potassium copper hafnium sulfide (KCuHfS₃) (Cmcm) by r2SCAN+rVV10 → formation energy -1.49 eV/atom
ZnS₂O₇ (C2) by GW (G₀W₀@r2SCAN) → calculated band gap 8.63 eV
barium beryllium oxide (BaBe₄O₅) (C2) by r2SCANh → net magnetic moment 0.00 μB/atom
lithium copper chloride (LiCuCl₄) (P-1) by r2SCAN+rVV10 → volume 20.3 Å³/atom
YFe4N4 (I4/m) by the learned potential PET-OMATPES, at its own relaxed structure and not DFT's → volume in a learned potential, at its own relaxed structure 10.61 Å³ per atom, formation energy in a learned potential, at its own relaxed structures -0.394 eV per atom, energy above rivals in a learned potential, at its own relaxed structures 88 meV per atom
intermetallic MoAl₃ (Immm), without spin polarization by r2SCAN → volume 14.9 Å³/atom; vs observed: MoAl3 (Cm): volume = 15.11 Å³/atom (diffraction)
manganese cobalt boride (MnCoB) (P-62m) by r2SCAN → net magnetic moment 1.35 μB/atom
TlAgHgTe2 (Pnma) by r2SCAN+rVV10 → formation energy -0.20 eV/atom
Sr₂NbO₃N (Cmc2₁) by HSE06 → calculated band gap 2.46 eV
RbFeAs (P4/nmm) by r2SCAN+rVV10 → largest atomic moment 3.03 μB, magnetisation 0.00 T, lead of parallel spins over the best other order -328.6 meV per magnetic atom
lithium barium aluminum fluoride (LiBaAlF₆) (F-43m) by PBE → formation energy -3.53 eV/atom
SrTe (P63/mmc) by PBE → formation energy -1.72 eV/atom
orthorhombic NaOH, compare: structure by LDA → volume in LDA 9.54 Å³ per atom, formation energy in LDA -1.529 eV per atom; vs observed: formation enthalpy = -426.6 kJ/mol (α, 298 K); NaOH (P21/m): volume = 10.98 Å³/atom (diffraction)
titanium vanadium oxide (TiVO₄) (Cmc2₁) by r2SCAN+rVV10 → volume 11.6 Å³/atom
niobium ruthenium osmium germanide (Nb₃RuOs₂Ge₃) (Ima2) by r2SCAN → calculated band gap 0.00 eV
LiMnS2 (Pnnm) by r2SCAN+rVV10 → largest atomic moment 3.58 μB, magnetisation 0.00 T, lead of parallel spins over the best other order -24 meV per magnetic atom